DFT results

formula, space group, system, experimental value, functional, remark, result
InGaS2, "R3m, no. 160", -1% equibiaxial strain in (0001), -, LDA, -, harmonic average of the effective mass of holes over crystal directions 0.280 mₑ; E_strained − E_unstrained 1.657 meV per atom; direction-averaged in-plane stress σip (positive for tension) -1.202 GPa
TiFeSb, F-43m, -, -, LDA, -, formation energy -0.5 eV atom⁻¹
Pb3Si3C4Ge2, "P3m1, no. 156", -3% uniaxial deformation along [1-100], -, PBE, -, electronic density of states near the Fermi level (within about 0.4 eV) 0.183 states/eV per atom
Ge4SSeTe2, "P2/m, no. 10", -, -, PET-OMat-S (machine-learned potential), -, GH 30.62 GPa; aggregate Young's modulus Y (VRH) 76.08 GPa; νH 0.242; isotropic aggregate VP 4.002 km/s; aggregate shear-wave velocity VS 2.333 km/s; elastic Debye temperature θD 266.3 K
zinc-blende ZnS, "F-43m, no. 216", -, band gap = 3.6 eV (sphalerite), B3LYP, -, calculated bandgap 3.8 eV
ScAl3O6, "Cm, no. 8", +2.4% equibiaxial strain in (100), -, PBEsol, -, atomic volume 11 A^3/atom
TiRu3Al6, Amm2, -, -, r2SCAN, -, longest Ti–neighbour distance in the first coordination sphere 3.114 Å
Lu2Ge2O5, "P-3m1, no. 164", P = 2 GPa, -, r2SCAN, -, harmonic average of the effective mass of holes over crystal directions 1.526 mₑ
CaCuOS, "Pmmm, no. 47", -, -, PBEsol, -, atomic volume 16 A^3/atom
GaBAsP, "R3m, no. 160", +0.75% uniaxial deformation along [1-100], -, rev-vdW-DF2, -, atomic volume 17 A^3/atom
In2GaSb3, "P3m1, no. 156", -3% uniaxial deformation along [0001], -, PBE, -, atomic volume 34 A^3/atom
Sr2TiPbO6, P4/mmm, -, -, SevenNet-0 (machine-learned potential), -, bulk modulus B 130 GPa
CdPbBi2, "P-4m2, no. 115", -, -, LAK, doubtful, electronic density of states near the Fermi level (within about 0.2 eV) 0.332 states/eV per atom
magnesium germanium nitride, "P3m1, no. 156", -, -, PW91+SOC, doubtful: the gap is so narrow that the bands may be inverted, electron effective mass 0.12 mₑ
TaNbC2, "P4/mmm, no. 123", -, -, PBE, -, formation energy -0.6 eV atom⁻¹
cubic lead hafnium oxide, -, -, "PbHfO3 (perovskite, Pbam): band gap = 3.4 eV (optical measurement)", HSE06, -, calculated minimum direct band gap 3.476 eV
Pd2InAs, "Pmn2_1, no. 31", -, -, PBEsol, -, calculated bandgap 0.0 eV
Ca2ZrTiO6, "Pmm2, no. 25", -, -, r2SCAN, doubtful: it includes the strain energy of another functional's geometry, formation energy -3.5 eV atom⁻¹
GaS, P-6m2, -, GaS (P63/mmc): volume = 21.57 Å³/atom (diffraction), PBE+D3(BJ), -, atomic volume 22 A^3/atom
FeNi, "Pm-3m, no. 221", -, "Fe0.5Ni0.5 (alloy, Fm-3m): ordered moment = 2.6 μB (for Fe, neutron diffraction and magnetometry)", PBE, -, electronic density of states near the Fermi level (within about 0.2 eV) 1.547 states/eV per atom; mean Fermi velocity ⟨vF⟩ 2.685 10⁵ m/s; spin polarisation near the Fermi level -78.68 %; maximum atom-resolved spin moment 2.753 Bohr magnetons
TaTi4C5, "R-3m, no. 166", "uniaxial strain ∥ [0001]: +3%, transverse dimensions constant", -, r2SCAN, -, electronic density of states near the Fermi level (within about 0.2 eV) 0.213 states/eV per atom; E_strained − E_unstrained 14.99 meV per atom; uniaxial stress σ (positive in tension) 15.42 GPa
BiSbS4, P-6m2, -, -, PBE+D3(BJ), doubtful: it includes the strain energy of another functional's geometry, formation energy 0.0 eV atom⁻¹
PbSn4Se5, I4/mmm, +1.5% uniaxial strain along [100], -, PBEsol, -, atomic volume 27 A^3/atom
LaYAl2O6, "Imm2, no. 44", -, -, PBE, -, lattice parameter along the a axis 5.341 Å; cell length b 7.552 Å; cell length c 5.358 Å; D_calc 5.805 g cm⁻³; mean nearest-neighbour (NN) spacing 1.998 Å
Fe2PtNi5, "Pmm2, no. 25", -, -, PBEsol, -, formation energy -0.1 eV atom⁻¹
Cd2WMoO8, "P2, no. 3", +2.4% uniaxial deformation along [001], -, PBE+rVV10L, "doubtful: the k-points may have missed a band edge, or a crossing of bands", electron effective mass 1.55 mₑ
SiSn, F-43m, -, -, optB88-vdW, -, harmonic average of the effective mass of holes over crystal directions 0.065 mₑ
hexagonal FeSe, P63/mmc, -, "density = 6.7 g/cm³ (hexagonal, 298 K)", PBE, doubtful, D_calc 6.988 g cm⁻³; mean nearest-neighbour (NN) spacing 2.530 Å; mean Fe-site bond distance (CN = 8) 2.538 Å
Pt6PbSb, "P4/mmm, no. 123", -, -, PBEsol, doubtful: it includes the strain energy of another functional's geometry, formation energy -0.1 eV atom⁻¹
GaAlN2, "P3m1, no. 156", -2.4% equibiaxial strain in (11-20), "Al0.5Ga0.5N (alloy, P63mc): electronic permittivity = 4.4 (film, in the basal plane, infrared ellipsometry)", r2SCAN, -, softest optical mode frequency at q = 0 (negative if unstable) 119.1 1/cm; mean clamped-ion dielectric constant 4.691; long-wavelength refractive index n∞ averaged over polarisation directions 2.166
Bi2Te2S, -, "sheet, +3.6% uniaxial strain along a shortest lattice vector", -, PBE, -, electron effective mass 0.09 mₑ
theta-TaN, P-6m2, -, -, PET-OMAD-S (machine-learned potential), -, softest optical mode frequency at q = 0 (negative if unstable) 496.2 1/cm